Q: What does optB88-vdW give for GeHf$_3$O$_8$ [P2/m]?
A: The reciprocal of the direction-averaged inverse hole effective mass is 1.842 m_0.

Q: What does HSE06@PBE give for calcite-type GaBO$_3$?
A: The calculated lowest direct band-gap energy E$_{dir}$ is 6.047 eV.

Task: estimate the r2SCAN result for AlTa$_4$Te$_4$Se$_4$ [F-43m].
Answer: ρ 7.919 g/cm³, average nearest-neighbor distance 2.558 angstrom, cell parameter a 10.98 angstrom and mean distance d$_{avg}$ of the 4 nearest atoms from the Al site 2.579 angstrom

Q: What does PBE give for Pb2ZrTiO6 [P4mm] (+1.5% uniaxial strain along [100], other dimensions held) (remark: doubtful)?
A: The reciprocal of the direction-averaged inverse hole effective mass is 0.504 m_0.

Task: estimate the PBE+D3 result for Ge$_3$SiO$_8$ [C2/m].
Answer: calculated lowest direct band-gap energy E$_{dir}$ 2.140 eV

Task: estimate the PET-OMat-S (machine-learned potential) result for VWHfC$_3$ [P3m1] (remark: without LO-TO splitting).
Answer: ω$_{max}$(Γ) 660 cm^-1

Task: estimate the HSEsol result for zinc-blende InAs [F-43m].
Answer: calculated lowest direct band-gap energy E$_{dir}$ 0.317 eV
Measurements on InAs (F-43m) find a band gap of 0.36 eV (cubic, 300 K).

Task: estimate the SCAN result for Ni$_3$Co$_2$Fe$_5$ [P2/m] (remark: doubtful: it includes the strain energy of another functional's geometry).
Answer: E$_{form}$ -0.08 eV per atom

Q: What does LDA give for Ga5Al3N8 [Cm]?
A: The electron effective mass m* is 0.22 m_0.

Q: What does PBE0 give for KLaTi2O6 [Fm-3m] (remark: doubtful: the cells may differ in a second way, such as a distortion that only some of them made, so their differences needn't come from the stated change)?
A: The calculated bandgap energy is 3.84 eV.

Task: estimate the PBE+D3(BJ) result for P [Cmce] (P = 2 GPa).
Answer: mean atomic volume 16.5 Å³ per atom
Measurements on P (Cmce) at ambient pressure find a volume of 19.03 Å³/atom (293 K, diffraction).

Task: estimate the r2SCAN result for ScN [Fm-3m].
Answer: ν (Hill average) 0.188, aggregate compressional wave velocity V$_P$ 10.14 km/s, v$_t$ (polycrystal) 6.285 km/s and Debye temperature from elastic constants 915.3 K
When it is measured, the Debye temperature is 721 K.

Task: estimate the SevenNet-l3i5 (machine-learned potential) result for hcp Zn [P63/mmc].
Answer: mean atomic volume 15.5 Å³ per atom
When Zn (P63/mmc) is measured, the volume is 15.21 Å³/atom (diffraction).

Task: estimate the MS2 result for Sn$_2$Al$_2$Ba$_3$ [Immm] (remark: doubtful: it includes the strain energy of another functional's geometry).
Answer: E$_{form}$ -0.60 eV per atom

Q: What does PBEsol give for α-CdP$_2$?
A: The electron effective mass m* is 0.50 m_0.

Task: estimate the HSE06@PBE result for Ge$_3$Si$_3$N$_8$ [P-6] (P = 5 GPa).
Answer: calculated lowest direct band-gap energy E$_{dir}$ 4.771 eV